With GGA-PBEsol, we obtain for the AgBi2S3Br (010) surface [P21/m, no. 11] (slab thickness = 10.0 Å) a mean distance to the nearest neighbour of 2.575 Å, a distance between the film's outermost nuclei of 8.817 Å and a shortest distance between two atoms of 2.384 Å.
Calculations on a neutral boron interstitial in tungsten monoboride [C2/c, no. 15] (32-atom host supercell) with LDA yield a largest shift of a host atom of 0.900 Å.
With MACE-MPA-0 (machine-learned potential), we obtain for ZrGeSi2N4O2 [P1, no. 1] a volume of 14.3 Å³ per atom.
With GGA-PBE, we obtain for a neutral Ga vacancy (site 2 of 2) in Ga3AlSb4 [Pmm2] (32-atom cell, from the pure elements) (remark: doubtful: it includes the strain energy of another functional's geometry) a formation energy of 1.57 eV.
Calculations on a neutral tin vacancy (site 1 of 2) in Sn3GeO8 [Immm, no. 71] (24-atom host supercell) with GGA-PBE yield a net spin moment of the cell of 4 μB and a largest spin moment on one atom of 0.649 μB.
With GGA-PBEsol, we obtain for MgSn2ZnO4 [P4/mmm, no. 123] a formation energy of -1.25 eV per atom.
With GGA-PBE, we obtain for Co substituting for Pt in orthorhombic PtSi [Pnma] (1 in 16) a lattice constant a of 5.611 Å, a lattice constant b of 3.608 Å, a lattice constant c of 5.984 Å, a mean distance from the doped site to its 10 nearest neighbours of 2.599 Å and a change in volume per atom of -1.471 %.
With rSCAN, we obtain for Ta2W2CN3 [Fmm2, no. 42] a theoretical band gap of 0.00 eV.
With GGA-PBEsol, we obtain for germanium [Ia-3, no. 206] a density of states within about 0.2 eV of the Fermi level of 0.193 states/eV per atom.
With GGA-PBE, we obtain for the CuPt-ordered Ga2PAs (11-20) surface [R3m, no. 160] (slab thickness = 8.0 Å) an electron affinity of 3.97 eV.
With GGA-PBEsol, we obtain for a neutral antimony vacancy in InGaSbBi [R3m, no. 160] (28-atom host supercell) a density of states within about 0.4 eV of the Fermi level of 0.314 states/eV per atom.
Calculations on Ga2InAlO6 [Cm, no. 8] with GGA-PBEsol yield a mean distance from Ga to its 4 nearest neighbours of 1.921 Å.
With revPBE, we obtain for a sheet of ZrSnS2Se2 a theoretical band gap of 0.00 eV.
With GGA-PBE, we obtain for Al2AsSb [Pmn21, no. 31] a volume of 26.7 Å³ per atom.
Calculations on Ti2NbN3 [I4/mmm, no. 139] with GGA-PBEsol yield a density of states within about 0.4 eV of the Fermi level of 0.432 states/eV per atom.
With MS2, we obtain for the alpha-lithium oxide (111) surface (slab thickness = 7.9 Å) an electron affinity of 0.86 eV.
Calculations on In4PAs3 [Pmm2, no. 25] with GGA-PBEsol yield a formation energy of -0.20 eV per atom.
With PET-OMat-S (machine-learned potential), we obtain for a neutral silicon vacancy in Ge3Si [P-4m2, no. 115] (supercell of 32 atoms, under germanium-rich conditions) a formation energy of 2.48 eV.
Calculations on a film, in (10-10) orientation, of Sc2Pb (≈9 Å thick, Sc → Hf substitution at the outermost Sc sites) with WC yield a work function of 3.97 eV.
As measured, the (110) surface of ZnTe (F-43m) has an ionisation energy of 5.76 eV ((110) face). With LDA, we obtain for the zinc telluride (110) surface [F-43m, no. 216] (slab thickness = 13.1 Å) an ionization energy of 5.40 eV.
With GGA-PBE, we obtain for the Ga2AlPAs2 (11-20) surface [P3m1, no. 156] (slab thickness = 6.0 Å) a surface energy of 0.70 J/m².
Calculations on Cd3Hg3S3Te2Se [P31m] with GGA-PBEsol yield a volume of 28.7 Å³ per atom.
With PBEsol+D3, we obtain for the In3AsSb2 (100) surface [Imm2, no. 44] (slab thickness = 9.2 Å) (remark: doubtful: it includes the strain energy of another functional's geometry) a surface energy of 0.60 J/m².
Calculations on a neutral monovacancy (14-fold site) in omega-phase titanium (36-atom host supercell) with r²SCAN yield a density of states within about 0.4 eV of the Fermi level of 1.101 states/eV per atom.
In the lab, SiO2 (phase not stated) shows an electron affinity of 0.9 eV. Calculations on the α-quartz silica (0001) surface (slab thickness = 7.4 Å) with PBE+D3(BJ) yield an electron affinity of 5.02 eV.
With GGA-PBEsol, we obtain for Cr2NCl [P3m1, no. 156] (remark: doubtful) a volume of 12.2 Å³ per atom.
Calculations on a freestanding sheet of iron(II) iodide [P-3m1, no. 164] (number of layers: 4) with LDA (remark: not the ground state) yield a work function of 5.03 eV.
Experimentally, TaN (phase not stated) has a formation enthalpy of -58.2 kcal/mol (298 K). With AM05, we obtain for epsilon-tantalum nitride [P-62m, no. 189] (remark: doubtful: it includes the strain energy of another functional's geometry) a formation energy of -1.46 eV per atom.
With GGA-PBEsol, we obtain for the HfZr4N5 (001) surface [I4/m, no. 87] (slab thickness = 6.8 Å) a surface energy of 1.62 J/m².
Calculations on the (001) surface of Cd2P3I [C2/c] (11.1 Å film) with r²SCAN yield a mean distance to the nearest neighbour of 2.475 Å, a distance between the film's outermost nuclei of 10.26 Å and a shortest distance between two atoms of 2.149 Å.
With LDA, we obtain for an indium-for-lead substitution in rocksalt lead telluride (1 of 16 replaced) (remark: doubtful) a net spin moment of the cell of 0.410 μB and a largest spin moment on one atom of 0.087 μB.
With r²SCAN, we obtain for a phosphorus-for-selenium substitution (site 1 of 3) in a sheet of PdTa2S3Se3 (1 of 9 replaced) a density of states within about 0.4 eV of the Fermi level of 0.140 states/eV per atom.